First-principles data

## hexagonal close-packed osmium
r2SCAN meta-GGA results
phonon-limited basal-plane resistivity at 300 K: 8.575 μΩ cm
300 K lattice-scattering resistivity along c: 5.679 μΩ cm
electron-phonon coupling parameter: 0.437
electron mean free path at 300 K: 8.286 nm
observed: resistivity 9.5 μΩ cm (hcp, 273 K), resistivity 9.5 μΩ cm (hexagonal close packed, 293 K), electron–phonon coupling constant 0.39 (by McMillan's formula)

## LiBi (P4/mmm)
r2SCAN meta-GGA results
Debye temperature derived from elastic moduli: 158.6 K
observed: Debye temperature 133 K (calorimetric, T^3 term of low-temperature heat capacity in 1 kOe)

## hcp Hf (P63/mmc), at 4 GPa
r2SCAN meta-GGA results
product of resistivity and electron mean free path in the ab plane: 15.20 10⁻¹⁶ Ω m²
ρ × λ parallel to the c axis: 11.71 10⁻¹⁶ Ω m²

## sinoite (disilicon dinitride oxide), pressurized to 4 GPa
PET-OMAD-S (machine-learned potential) results
G_Hill: 89.60 GPa
modulus of elasticity (Hill average): 218.1 GPa
Poisson's ratio (Voigt–Reuss–Hill average): 0.217
longitudinal wave speed cL in a polycrystal: 9.292 km/s
polycrystalline transverse sound velocity: 5.586 km/s
Debye temperature derived from elastic moduli: 812.9 K
observed: Si2N2O (Cmc21) at ambient pressure: shear modulus 92 GPa (ceramic, hot-pressed), Young's modulus 222 GPa (ceramic, hot pressed with 5 wt% MgO, 99% dense), Poisson's ratio 0.2 (ceramic, extrapolated to zero porosity, MgO additive, ultrasonic phase comparison)

## K2PtBr4 (potassium tetrabromoplatinate(II)) (P4/mmm), (001)-plane biaxial strain: +2%, cell clamped out of plane
HSE06@PBE results
theoretical direct band gap: 2.802 eV

## Nb6SnSb (Pm-3)
DFT (PBEsol) results
G_Hill: 68.31 GPa
modulus of elasticity (Hill average): 182.3 GPa
frequency of the highest optical mode at Γ in the computed cell: 215.0 1/cm
Poisson's ratio (Voigt–Reuss–Hill average): 0.334
longitudinal wave speed cL in a polycrystal: 5.466 km/s
polycrystalline transverse sound velocity: 2.728 km/s

## B1 cesium hydride
revPBE+D3(BJ) results
atomic volume: 33.5 Å3/atom
observed: volume 32.40 Å³/atom (diffraction)

## MgO (magnesium oxide)
DFT (PBEsol) results
G_Hill: 124.9 GPa
modulus of elasticity (Hill average): 296.5 GPa
elastic modulus C11: 292.0 GPa
elastic modulus C12: 90.35 GPa
elastic modulus C44: 144.2 GPa
observed: shear modulus 130.8 GPa, Young's modulus 303.4 GPa (ceramic), C11 297.1 GPa (rocksalt, single crystal, Brillouin scattering), C12 95.36 GPa, C44 155 GPa

## Pt (Fm-3m)
DFT (PBE) results
remark: doubtful
mean density of states in a window of roughly ±0.4 eV centred on EF: 1.562 states/eV per atom

## NaTaN2 (R-3m)
DFT (PBEsol) results
atomic volume: 11.8 Å3/atom

## AlN (aluminum nitride), ε = +3% along [11-20], all other strain components zero
DFT (PBE) results
theoretical direct band gap: 3.723 eV
observed: unstrained AlN (wurtzite, P63mc): band gap 5.9 eV (300 K)

## W (tungsten)
DFT (PBEsol) results
atomic volume: 15.7 Å3/atom
observed: volume 15.85 Å³/atom (diffraction)

## Al4SbP3 (P-43m)
PBE+D3(BJ) results
atomic volume: 22.3 Å3/atom

## Ga2BP3 (P3m1)
HSE06@PBE results
theoretical energy gap: 1.64 eV

## rocksalt lanthanum phosphide, pressurized to 4 GPa
r2SCAN meta-GGA results
atomic volume: 26.7 Å3/atom
observed: LaP (Fm-3m) at ambient pressure: volume 27.34 Å³/atom (diffraction)

## MgGeN2 (P3m1), +0.8% biaxial strain in the (0001) plane
DFT (PBEsol) results
remark: without LO-TO splitting
highest optical phonon frequency at Γ: 808 1/cm

## Si2GeC (P-4m2)
r2SCAN meta-GGA results
atomic volume: 15.1 Å3/atom

## GaAlN2 (R-3m), ε_biax = +1% in the (11-20) plane
DFT (PBE) results
theoretical energy gap: 2.14 eV

## tetragonal BaO2 (I4/mmm), +2.4% biaxial strain in the (001) plane, other dimensions held
DFT (PBEsol) results
average nearest-neighbor distance: 1.865 Å
longest Ba bond length in the first coordination shell: 2.831 Å

## ferroelectric sodium nitrite, (010)-plane biaxial strain: +1%, cell clamped out of plane
GLLB-SC results
theoretical energy gap: 4.51 eV
observed: unstrained NaNO2 (Imm2): optical gap 3.14 eV (single crystal, 298 K, approximate, optical absorption edge)

## anatase TiO2 (I41/amd), at 2.5 GPa
PET-OMAD-S (machine-learned potential) results
G_Hill: 55.88 GPa
modulus of elasticity (Hill average): 153.3 GPa
elastic modulus C11: 380.4 GPa
elastic modulus C12: 148.0 GPa
elastic modulus C13: 156.1 GPa
elastic modulus C33: 203.6 GPa
observed: TiO2 (phase not stated) at ambient pressure: Young's modulus 280 GPa (typical, dense ceramic); TiO2 (rutile, P42/mnm) at ambient pressure: shear modulus 108.1 GPa

## half-Heusler HfNiSi
r2SCAN meta-GGA results
remark: without LO-TO splitting
highest optical phonon frequency at Γ: 308 1/cm

## B2 TiRu
DFT (PBEsol) results
bulk resistivity at room temperature: 5.1 μΩ cm

## CaF2 (calcium fluoride) (Fm-3m), ε_biax = -2% in the (001) plane
PET-MAD-S 1.6 (machine-learned potential) results
atomic volume: 13.1 Å3/atom
observed: unstrained CaF2 (Fm-3m): volume 13.59 Å³/atom (diffraction)

## γ-titanium aluminide (P4/mmm), uniaxial [110] strain of +2%
MEAM (force field) results
atomic volume: 16.7 Å3/atom

## zincblende boron phosphide, uniaxial [111] strain of -1%
HSE06 hybrid DFT results
theoretical direct band gap: 4.250 eV
observed: BP (F-43m): smallest direct gap 4.25 eV (film, photo- and electroreflectance)

## Na2HgS2 (I4/mmm)
r2SCAN meta-GGA results
theoretical density: 4.005 g/cm3
average nearest-neighbor distance: 2.535 Å
a-axis length: 4.053 Å
c-axis length: 15.68 Å
mean distance between the S site and its first-shell neighbors: 2.317 Å

## Zr2Ga (I4/mcm)
MACE-MPA-0 (machine-learned potential) results
atomic volume: 20.3 Å3/atom
observed: volume 20.39 Å³/atom (diffraction)

## rocksalt sodium bromide
DFT (PBE) results
atomic volume: 27.6 Å3/atom
observed: volume 26.65 Å³/atom (305 K, diffraction)

## GaBP2 (R3m), +1% biaxial strain in the (0001) plane
PBE+D3(BJ) results
elastic modulus C33: 273.6 GPa
elastic modulus C44: 73.06 GPa
elastic strain energy: 2.264 meV per atom
average in-plane normal stress (+ tensile, − compressive): 2.314 GPa
Poisson's ratio (Voigt–Reuss–Hill average): 0.192

## SrMg2Sb2 (P-3m1)
GW (G₀W₀@PBE) results
theoretical energy gap: 1.53 eV

## CSiGe2 (P-4m2)
GFN1-xTB (tight binding) results
atomic volume: 18.0 Å3/atom